{"compound": "V₂FeCoP₂", "space_group": "Pmc2₁, no. 26", "method": "DFT-r2SCAN", "cell volume per atom [Å³/atom]": 11.3}
{"compound": "MgZn₂Al₂", "space_group": "I4/mmm, no. 139", "method": "DFT-r2SCAN", "cell volume per atom [Å³/atom]": 17.5}
{"compound": "Ba3Zn2Sn7", "space_group": "Cmmm", "method": "DFT-r2SCAN", "cell volume per atom [Å³/atom]": 29.8}
{"compound": "LaTi₂Al₂₀", "space_group": "Fd3̄m, no. 227", "method": "DFT-r2SCAN", "cell volume per atom [Å³/atom]": 17.1, "measured": "volume = 17.52 Å³/atom (298 K, diffraction)"}
{"compound": "ZrMn₃Pt₁₂", "space_group": "P4/mmm, no. 123", "method": "DFT-r2SCAN", "cell volume per atom [Å³/atom]": 15.3}
{"compound": "NaCuRhF₆", "space_group": "P4₂nm, no. 102", "method": "DFT-r2SCAN", "cell volume per atom [Å³/atom]": 12.1}
{"compound": "C₂₈H₂₄N₆", "space_group": "P1̄, no. 2", "method": "r2SCAN+rVV10", "cell volume per atom [Å³/atom]": 9.0}
{"compound": "Y12Ni6Sn", "space_group": "Im-3", "method": "DFT-r2SCAN", "cell volume per atom [Å³/atom]": 24.3}
{"compound": "CeYH₂I₄", "space_group": "P6̄m2, no. 187", "method": "r2SCAN+rVV10", "cell volume per atom [Å³/atom]": 27.8}
{"compound": "Hf₆RhAl₂", "space_group": "P6̄2m, no. 189", "method": "DFT-r2SCAN", "cell volume per atom [Å³/atom]": 19.9}
{"compound": "Mg₁₄CrZn", "space_group": "Amm2, no. 38", "method": "DFT-r2SCAN", "cell volume per atom [Å³/atom]": 21.4}
{"compound": "Ca₂LaYSe₄", "space_group": "P2/m, no. 10", "method": "r2SCAN+rVV10", "cell volume per atom [Å³/atom]": 25.7}